Calculated properties

LDA (VWN) predicts that ZrTl [P4/nmm] (on the lattice of ZrAg) has a calculated bandgap of 0.00 eV.
PET-OMAD-S (machine-learned potential) gives HfWO5 [Pm, #6] (under biaxial strain of -1% in the (001) plane) a volume per atom of 13.4 A^3/atom.
DFT-PBEsol predicts that scandium orthotantalate [I-4m2, #119] (under uniaxial strain of -1.5% in the [100] direction) has a conduction-band effective mass of 0.48 m0.
DFT-PBEsol predicts that BaPd2P2 [P4/mmm, #123] has a volume per atom of 20.0 A^3/atom.
DFT-PBEsol gives SnSi7 [P-4m2] a volume per atom of 22.0 A^3/atom.
DFT-PBE gives Zr3N2O3 [Cmcm, #63] (external pressure of 6 GPa) a crystallographic density Dx of 5.171 g cm⁻³, a mean nearest-neighbour (NN) spacing of 2.090 angstrom and a mean distance between the zirconium site and the 6 closest atoms of 2.142 angstrom.
DFT-r2SCAN predicts that In2Al2AsSb3 [Pmm2, #25] (under biaxial strain of +1.6% in the (100) plane) has a calculated Eg (direct) of 0.453 eV.
DFT-PBEsol predicts that WMoO6 [Cmcm] (Cmcm order with 100% unlike pairs) has a total-energy difference E − E(ordered Pmm2) of 2.311 meV per atom.
DFT-PBEsol predicts that ordered Cd0.75Hg0.25S [P3m1, #156] (under uniaxial strain of +1% in the [11-20] direction) has a mh* (harmonic average over directions) of 0.212 m0, an E_strained − E_unstrained of 0.329 meV per atom and a σ_uniaxial (tensile > 0) of 0.483 GPa.
DFT-PBE predicts that GeSi2N4 [R3m] (+2.4% uniaxial strain along [1-100]) has an avg. transverse strain εT of -0.399 %.
DFT-PBE gives ordered Ge1.5Si1.5N4 [Cc, #9] (remark: doubtful) a mh* (harmonic average over directions) of 1.516 m0.
DFT-PBE predicts that ScInAl2O6 [Cm] (remark: doubtful: it includes the strain energy of another functional's geometry) has a ΔEf of -2.72 eV/atom.
DFT-r2SCAN predicts that lithium metaarsenite [R-3m, #166] (keeping the LiSbO2 lattice) has a calculated bandgap of 0.68 eV.
MACE-MPA-0 (machine-learned potential) predicts that WNbCo6 [P-6m2, #187] has a volume per atom of 11.9 A^3/atom.
MACE-MPA-0 (machine-learned potential) gives 1T-platinum ditelluride (under biaxial strain of -1.5% in the (10-10) plane) a min. optical phonon freq. at Γ (imag. as negative) of 96.98 cm⁻¹.
DFT-PBEsol gives ordered SnS0.5Se0.5 [R-3m, #166] a cell length a of 4.137 angstrom, a cell parameter along the c axis of 20.23 angstrom, a crystallographic density Dx of 5.791 g cm⁻³ and a mean nearest-neighbour (NN) spacing of 2.903 angstrom.
Measurements on HAlO2 (Pmn21) find a density of 3.533 g/cm³ (δ) and a = 2.83 Å (single crystal, 295 K, single-crystal X-ray diffraction, on the paper's own axes). DFT-r2SCAN gives δ-HAlO2 [Pmn21, #31] a crystallographic density Dx of 3.551 g cm⁻³, a mean nearest-neighbour (NN) spacing of 1.356 angstrom, a cell length a of 2.830 angstrom, a unit-cell edge length b of 4.213 angstrom, a cell parameter along the c axis of 4.705 angstrom and a mean distance between the aluminum site and the 6 closest atoms of 1.921 angstrom.
GFN1-xTB (tight binding) predicts that ordered W0.75Mo0.25Se2 [Pmm2, #25] (under biaxial strain of +2% in the (010) plane) has a calculated bandgap of 1.06 eV.
In the lab, TaN (P63/mmc) shows a volume of 9.89 Å³/atom (diffraction). PET-MAD-S 1.6 (machine-learned potential) predicts that tantalum mononitride [P63/mmc, #194] has a volume per atom of 10.7 A^3/atom.
Experimentally, Sb (R-3m) has a highest zone-centre phonon of 150 cm⁻¹ (at room temperature, by Raman spectroscopy, on crystalline antimony of 99.999% purity). DFT-PBE predicts that rhombohedral elemental antimony [R-3m, #166] (under biaxial strain of +1% in the (0001) plane) (remark: without LO-TO splitting) has a highest optical phonon frequency at Γ of 142 cm⁻¹.
AM05 predicts that ordered InP0.2As0.8 [Cm, #8] has a volume per atom of 28.3 A^3/atom.
HSE06@PBE gives ordered Rb0.5Li0.5F [C2/c, #15] (under uniaxial strain of +1.6% in the [100] direction) a calculated bandgap of 8.60 eV.
PBE+D3(BJ) predicts that GeSiSb2Cl2 [Pmm2] has a volume per atom of 29.0 A^3/atom.
LAK predicts that Sc2BiAlO6 [R3] has a volume per atom of 11.9 A^3/atom.
DFT-r2SCAN predicts that TaSi5C6 [P3m1] (-2.4% biaxial strain in the (11-20) plane) has a N(E) within ~0.4 eV of EF of 0.150 states/eV per atom and a ⟨σ∥⟩ (tension positive) of -13.55 GPa.
PET-OMat-S (machine-learned potential) predicts that TaMoN2 [P3m1] has a min. optical phonon freq. at Γ (imag. as negative) of 80.24 cm⁻¹.
PBE+D3 gives tetragonal silicon(IV) sulfide [I-42d, #122] a calculated Eg (direct) of 3.163 eV.
Experiment gives unstrained FeAsS (P21/c) a volume of 14.62 Å³/atom (diffraction). PET-OMAD-S (machine-learned potential) predicts that iron sulfarsenide [P21/c, #14] (under biaxial strain of -2.25% in the (001) plane) has a volume per atom of 13.4 A^3/atom.
DFT-PBEsol gives TiSi6C7 [R3m, #160] ([0001] axis strained by +1.5%, remaining dimensions unchanged) a mh* (harmonic average over directions) of 0.798 m0, an E_strained − E_unstrained of 3.568 meV per atom and a σ_uniaxial (tensile > 0) of 7.143 GPa.
DFT-PBE predicts that PbGeTi2O6 [I4mm] has a ΔEf of -2.29 eV/atom.
DFT-r2SCAN gives zinc-blende GaBi [F-43m] a volume per atom of 32.1 A^3/atom.
DFT-PBEsol gives CoCu [P-6m2] (-1.6% biaxial strain in the (11-20) plane) a cell length a of 2.440 angstrom, a cell parameter along the c axis of 4.103 angstrom, a crystallographic density Dx of 9.466 g cm⁻³, a mean nearest-neighbour (NN) spacing of 2.440 angstrom, a shortest bond length from Cu to its first coordination sphere of 2.440 angstrom and a d_max from Cu to its first coordination shell of 2.506 angstrom.